Ag1 I5 Na4 (R-3m)
functional: r²SCAN
volume: 33 Å³/atom

Hf5 Ni2 Ru4 Sc1 (I4/mmm)
functional: r²SCAN
volume: 16 Å³/atom

Cl6 Mg1 Rb1 Rh1 (P312)
functional: PBEsol
volume: 28 Å³/atom

Co3 Fe1 Ge6 Mn6 (P312)
functional: MACE-MPA-0 (machine-learned potential)
volume: 13 Å³/atom

Ta5 W4 Zn1 (P4/mmm)
functional: r²SCAN
volume: 17 Å³/atom

Cu2 Se2 Si1 Te2 Zn1 (Fmm2)
functional: HSEsol
volume: 23 Å³/atom

ilmenite-type zinc tin trioxide
functional: MACE-MPA-0 (machine-learned potential)
volume: 12 Å³/atom

Ba8La (I4/mmm)
functional: PBEsol
volume: 54 Å³/atom

Al2 Ge1 Te1 (I-42d)
functional: HSE06
volume: 27 Å³/atom

As2 Ni3 Sb2 (P2_1/c)
functional: PET-OMat-S (machine-learned potential)
volume: 17 Å³/atom

Al4 Ca2 La1 Si4 Y1 (C2/m)
functional: SevenNet-0 (machine-learned potential)
volume: 22 Å³/atom

Mo1 Zn2 Zr3 (Cmmm)
functional: N12
volume: 18 Å³/atom

ZrV4Ru5 (P4/mmm)
functional: PBEsol
volume: 14 Å³/atom

Sn5GeSe12 (C2)
functional: PBEsol
volume: 33 Å³/atom

Pt1 Ru3 W2 (P1)
functional: MACE-MPA-0 (machine-learned potential)
volume: 15 Å³/atom

As2 Ca1 Co4 (P4_2/mnm)
functional: PBEsol
volume: 13 Å³/atom

BaBiLiSSe2 (Cmcm)
functional: PET-OMAD-S+D3(BJ) (machine-learned potential)
volume: 24 Å³/atom

Ca3 In3 Pt2 (P-62m)
functional: PBEsol
volume: 24 Å³/atom

Nd1 O2 Rb1 (R-3m)
functional: r²SCAN
volume: 19 Å³/atom
lab value: volume 18.70 Å³/atom (diffraction)

Ge4 Pb1 Si10 Sn1 (Amm2)
functional: optB88-vdW
volume: 23 Å³/atom

Rb2PdF3Br (Amm2)
functional: HSE06
volume: 24 Å³/atom

Al6 Cu7 (R-3m)
functional: PBEsol
volume: 13 Å³/atom

L12 TaIr3
functional: PBEsol
volume: 15 Å³/atom
lab value: volume 14.67 Å³/atom (diffraction)

CoPd2Cu3Sn2 (Pmmm)
functional: HSE06
volume: 14 Å³/atom

Cu2 Sn1 Te3 (Cm)
functional: PBEsol
volume: 28 Å³/atom

Bi1 O3 Y1 (R3c)
functional: MACE-MPA-0+D3(BJ) (machine-learned potential)
volume: 16 Å³/atom

Al2 Co1 Ni2 (I4/mmm)
functional: r²SCAN
volume: 11 Å³/atom

Ca3 Ge1 Ni7 Si1 (R3m)
functional: HSEsol
volume: 14 Å³/atom

Co2NiAl3 (P4/mmm)
functional: r²SCAN
volume: 11 Å³/atom

V2Cu (Fmmm)
functional: r²SCAN
volume: 13 Å³/atom

pyrite iridium(IV) sulfide
functional: MACE-MPA-0 (machine-learned potential)
volume: 16 Å³/atom
lab value: IrS2 (Pnma): volume 16.54 Å³/atom (diffraction)

Ag2 Mg1 S3 Si1 Te1 (Cm)
functional: PET-MAD-S 1.6+D3(BJ) (machine-learned potential)
volume: 23 Å³/atom